At the HSE06 hybrid DFT level, a substitutional phosphorus impurity at the aluminum site (PAl) (site 1 of 3) in aluminum tetraoxycarbide (space group Cmc2_1) (6.25% P doping) shows a calculated widest gap in the density of states around EF of 2.621 eV and a calculated E_gap (HOMO-LUMO) of 2.621 eV. At the HSE06 hybrid DFT level, Ag substituting for Pt in TiMnPtAl (space group F-43m) (1 in 8) shows a calculated widest gap in the density of states around EF of 0.594 eV and a calculated E_gap (HOMO-LUMO) of 0.000 eV. At the HSE06 hybrid DFT level, Cs substituting for Rb in RbBaRhF6 (space group F-43m) (1 in 4) shows a calculated widest gap in the density of states around EF of 4.637 eV and a calculated E_gap (HOMO-LUMO) of 4.637 eV. When undoped CdSiAs2 (I-42d) is measured, the band gap is 1.6 eV. At the r2SCAN meta-GGA level, a substitutional rhodium impurity at the silicon site (RhSi) in chalcopyrite cadmium silicon arsenide (space group I-42d) (site fraction 1/8) (remark: doubtful) shows a calculated widest gap in the density of states around EF of 0.232 eV. As measured, undoped ZnCN2 (I-42d) has a band gap of 4.32 eV (indirect gap). At the HSE06 hybrid DFT level, a substitutional selenium impurity at the nitrogen site (SeN) in zinc cyanamide (space group C2) (site fraction 1/16) shows a calculated widest gap in the density of states around EF of 2.103 eV, a calculated E_gap (HOMO-LUMO) of 2.103 eV, a net spin magnetisation per cell of 1 Bohr magnetons and a highest spin magnetic moment among all atomic sites of 0.160 Bohr magnetons. According to HSE06 hybrid DFT, W2Fe3Al2 (space group R3m) has a calculated widest gap in the density of states around EF of 0.549 eV and a calculated E_gap (HOMO-LUMO) of 0.549 eV. According to PBEsol0, RbInW2O8 (space group P-3m1) has a calculated widest gap in the density of states around EF of 7.186 eV and a calculated E_gap (HOMO-LUMO) of 7.186 eV. At the r2SCAN meta-GGA level, NaAgC2 (space group P4/mmm) shows a calculated widest gap in the density of states around EF of 1.171 eV and a calculated E_gap (HOMO-LUMO) of 1.171 eV. According to HSE06 hybrid DFT, P substituting for As in BaGe2As2 (space group P42mc) (12.5% P) has a calculated widest gap in the density of states around EF of 0.753 eV and a calculated E_gap (HOMO-LUMO) of 0.753 eV. According to HSE06 hybrid DFT, Se substituting for O (next to 1 O) in LuO2 (space group C2/m) (1 in 16) has a calculated widest gap in the density of states around EF of 4.458 eV and a calculated E_gap (HOMO-LUMO) of 4.458 eV. According to mBEEF, a neutral aluminum vacancy defect (VAl) in Ga2AlN2P (space group Imm2) (30-atom supercell) has a calculated widest gap in the density of states around EF of 0.750 eV and a calculated E_gap (HOMO-LUMO) of 0.750 eV. In experiments on undoped Ga2O3 (α, corundum, R-3c), the band gap is 5.1 eV. At the r2SCAN meta-GGA level, a substitutional hydrogen impurity at the oxygen site (HO) in α-gallia (site fraction 1/24) shows a calculated widest gap in the density of states around EF of 3.755 eV and a calculated E_gap (HOMO-LUMO) of 0.000 eV. According to PBEsol0, a substitutional lead impurity at the cadmium site (PbCd) in ordered Cd0.5Hg0.5Te (space group I-42d) (site fraction 1/8) (remark: doubtful: the step to a band edge, which was taken from another method's bands, may not hold here) has a calculated widest gap in the density of states around EF of 0.927 eV and a calculated E_gap (HOMO-LUMO) of 0.927 eV. Measurements on La3NbO7 (phase not stated) find a band gap of 3.9 eV (powder). According to r2SCAN meta-GGA, La3NbO7 (space group Cmcm) has a calculated widest gap in the density of states around EF of 3.345 eV and a calculated E_gap (HOMO-LUMO) of 3.345 eV. At the HSE06 hybrid DFT level, Cd5ZnSTe5 (space group Pmm2) shows a calculated widest gap in the density of states around EF of 1.484 eV and a calculated E_gap (HOMO-LUMO) of 1.484 eV. Experiment gives MoSSe (P3m1) a band gap of 1.96 eV (film, 1 layer, 13 K, scanning tunnelling spectroscopy). According to DD-PBE0, MoSSe (space group Pmma) has a calculated widest gap in the density of states around EF of 1.152 eV and a calculated E_gap (HOMO-LUMO) of 1.152 eV. At the LC-ωPBE level, Rb2KTlBr4 (space group P2/m) shows a calculated widest gap in the density of states around EF of 9.391 eV and a calculated E_gap (HOMO-LUMO) of 9.391 eV. According to DFT (PBEsol), Zr substituting for Mg (3-fold site) in Mg3BN3 (space group P63/mmc) (1 in 18) has a calculated widest gap in the density of states around EF of 0.540 eV and a calculated E_gap (HOMO-LUMO) of 0.000 eV. According to r2SCAN meta-GGA, a substitutional germanium impurity at the gallium site (GeGa) in GaAl2BN4 (space group I-4) (site fraction 1/5) (remark: doubtful: the moment doesn't fit the electron count, so bands are partly filled on this k-mesh) has a calculated widest gap in the density of states around EF of 3.555 eV and a calculated E_gap (HOMO-LUMO) of 0.000 eV. According to DD-RSH-CAM, a substitutional manganese impurity at the calcium site (MnCa) in monocalcium aluminate (space group P2_1/m) (site fraction 1/4) has a calculated widest gap in the density of states around EF of 8.380 eV, a calculated E_gap (HOMO-LUMO) of 8.380 eV, a net spin magnetisation per cell of 5 Bohr magnetons and a highest spin magnetic moment among all atomic sites of 4.600 Bohr magnetons. According to HSE06 hybrid DFT, a neutral potassium vacancy defect (VK) in KIn2ClBr2 (space group I4/mmm) (30-atom supercell) has a calculated widest gap in the density of states around EF of 2.218 eV and a calculated E_gap (HOMO-LUMO) of 0.000 eV. At the HSE06 hybrid DFT level, neutral antisite zinc on the cadmium sublattice (ZnCd) in MgCdZn2O4 (space group I-42m) (32-atom supercell) shows a calculated widest gap in the density of states around EF of 2.525 eV and a calculated E_gap (HOMO-LUMO) of 2.525 eV. At the rMGGAC level, a substitutional mercury impurity at the aluminum site (HgAl) (next to 4 P) in InAl2P2Sb (space group Imm2) (site fraction 1/10) shows a calculated widest gap in the density of states around EF of 1.178 eV and a calculated E_gap (HOMO-LUMO) of 0.000 eV. According to DSH, a substitutional sulfur impurity at the oxygen site (SO) (2-fold site) in In2Ti2O7 (space group C2/m) (site fraction 1/21) has a calculated widest gap in the density of states around EF of 4.496 eV and a calculated E_gap (HOMO-LUMO) of 4.496 eV. According to HSE06 hybrid DFT, Sb substituting for Te (4-fold site) in Ca2NiTe4O10Cl2 (space group P-1) (1 in 8) has a calculated widest gap in the density of states around EF of 1.829 eV, a calculated E_gap (HOMO-LUMO) of 1.829 eV, a net spin magnetisation per cell of 3 Bohr magnetons and a highest spin magnetic moment among all atomic sites of 1.715 Bohr magnetons. At the optB88-vdW level, AcScO3 (space group R-3c) shows a calculated widest gap in the density of states around EF of 4.041 eV and a calculated E_gap (HOMO-LUMO) of 4.041 eV. At the evGW0@PBEsol level, Sb2Se2Te (space group R-3m) shows a calculated widest gap in the density of states around EF of 0.684 eV and a calculated E_gap (HOMO-LUMO) of 0.684 eV. At the HLE16 level, a neutral nitrogen vacancy defect (VN) (site 4 of 5) in ordered In0.4Al0.6N (space group R3m) (40-atom supercell) (remark: doubtful: the moment doesn't fit the electron count, so bands are partly filled on this k-mesh) shows a calculated widest gap in the density of states around EF of 1.302 eV and a calculated E_gap (HOMO-LUMO) of 0.000 eV. According to DFT-LDA, a substitutional tellurium impurity at the iodine site (TeI) (5-fold site) in Li2MgI4 (space group Cmmm) (site fraction 1/16) has a calculated widest gap in the density of states around EF of 2.568 eV and a calculated E_gap (HOMO-LUMO) of 0.047 eV. According to r²SCAN+D3(BJ), HfSnPtS6 (space group P3m1) has a calculated widest gap in the density of states around EF of 1.029 eV and a calculated E_gap (HOMO-LUMO) of 1.029 eV. At the DFT (PBEsol) level, a neutral oxygen vacancy defect (VO) (site 2 of 2) in NaCoNi2O6 (space group C2/m) (30-atom supercell) shows a calculated widest gap in the density of states around EF of 0.519 eV and a calculated E_gap (HOMO-LUMO) of 0.519 eV. At the HISS level, Cl substituting for O (2-fold site) in ZnP2O4H4 (space group Pmma) (1 in 16) shows a calculated widest gap in the density of states around EF of 3.274 eV, a calculated E_gap (HOMO-LUMO) of 2.373 eV, a net spin magnetisation per cell of 1 Bohr magnetons and a highest spin magnetic moment among all atomic sites of 0.131 Bohr magnetons.